Compound; Space group; System; experiment; Theory; Remark; Magnetization M [μ_B/atom]
FeNiBr4; -; two-dimensional structure; -; DFT-PBE; -; 1.00
Sr3Mn2O7; I4/mmm; -; -; DFT (r2SCAN); -; 0.50
RuFe2Pd; P4/mmm; -2.4% biaxial strain in the (001) plane; -; DFT-PBE; doubtful; 0.00
L21 TiCo2Sn; -; -; saturation moment per atom 0.49 μB; DFT-PBEsol; -; 0.48
L12 PtFe3; Pm-3m, #221; -; saturation moment per atom 2.24 μB (Cu3Au type, 0 K, ordered state); DFT (LDA); -; 1.83
Mn; Im-3m; -; -; MS2; -; 0.00
Sc2BiFeO6; Cm, #8; -2% (001) biaxial strain; -; DFT-PBEsol; -; 0.50
FeCoPdNi; Pmmm, #47; -; Fe0.25Co0.25Ni0.25Pd0.25 (alloy, Fm-3m): saturation moment per atom 1.458 μB (50 K, isothermal magnetization curve); DFT (r2SCAN); -; 1.50
Li3CuF6; Pna2_1, #33; -; -; LAK; -; 0.20
AgCuCoSn; F-43m; on the lattice of AgCuAuSn; -; DFT (LDA); -; 0.18
NaLiFe2F6; Amm2, #38; -; -; DFT (LDA); -; 0.80
CoPd; P-6m2, #187; -; CoPd (phase not stated): saturation moment per atom 1.16 μB; DFT (r2SCAN); -; 1.15
Fe2CoNi; P4/mmm, #123; under biaxial strain of +1% in the (001) plane, other dimensions fixed; -; PW91; -; 1.91
MnFePd3Ni3; P-4m2, #115; +1% uniaxial strain parallel to [110]; -; DFT (LDA); -; 1.17
Na2CuGe2O6; P21/c; -; -; PBE+U+D3(BJ); -; 0.09
BaCoGe2; Pnma, #62; -; -; DFT-PBE; -; 0.00